Simulation summary

With GGA-PBEsol, we obtain for TiTa (space group Cmmm) (+1.5% uniaxial strain along [100]) a cell parameter a of 3.282 Å, a b of 4.559 Å, a c lattice constant of 4.560 Å, a density of 11.14 g/cm³, an avg. NN distance rNN of 2.809 Å and a smallest first-neighbour distance of tantalum of 2.809 Å. With r²SCAN, we obtain for AlSb (space group R-3m) (at 4 GPa) (remark: doubtful: the k-mesh, or the interpolation on it, may be too coarse) a cell parameter a of 3.187 Å, a c lattice constant of 14.50 Å, an avg. NN distance rNN of 3.038 Å, a smallest first-neighbour distance of antimony of 3.038 Å and a longest Sb bond length in the first coordination shell of 3.187 Å. Calculations on MoReTe4 (space group #187) with rev-vdW-DF2 yield a cell parameter a of 3.587 Å, a c lattice constant of 13.72 Å, a density of 8.606 g/cm³ and an avg. NN distance rNN of 2.719 Å. Calculations on Au3Ge (space group #225) (P = 15 GPa) with r²SCAN yield a cell parameter a of 6.388 Å, a density of 16.90 g/cm³, an avg. NN distance rNN of 2.766 Å, a smallest first-neighbour distance of germanium of 2.766 Å, a longest Ge bond length in the first coordination shell of 2.766 Å and a (V − V0)/V0 of -8.790 %. With GGA-PBEsol, we obtain for Ge3Si3N8 (space group Pm) a cell parameter a of 7.844 Å, a b of 3.006 Å, a c lattice constant of 7.872 Å, a density of 4.264 g/cm³, an avg. NN distance rNN of 1.769 Å and a cell angle beta (conventional cell) of 119.6 deg. Calculations on InAgF2Cl2 (space group #99) (P = 3 GPa) with PBE+D3(BJ) yield a cell parameter a of 3.654 Å, a c lattice constant of 7.464 Å, a density of 5.524 g/cm³, an avg. NN distance rNN of 2.415 Å, a smallest first-neighbour distance of fluorine of 2.120 Å and a longest F bond length in the first coordination shell of 2.120 Å. With r²SCAN, we obtain for LaZn2 (space group #74) (P = 4 GPa) a cell parameter a of 4.599 Å, a b of 7.647 Å, a c lattice constant of 6.950 Å, a density of 7.328 g/cm³, an avg. NN distance rNN of 2.709 Å and a smallest first-neighbour distance of zinc of 2.514 Å. Measurements on LaZn2 (Imma) find a = 4.677, b = 7.615, c = 7.749 Å (diffraction, on the paper's own axes). Calculations on ordered Y2Mg0.5Zn0.5S4 (space group #216) with r²SCAN yield a cell parameter a of 11.05 Å, a density of 3.454 g/cm³, an avg. NN distance rNN of 2.523 Å, a smallest first-neighbour distance of magnesium of 2.474 Å and a longest Mg bond length in the first coordination shell of 2.474 Å.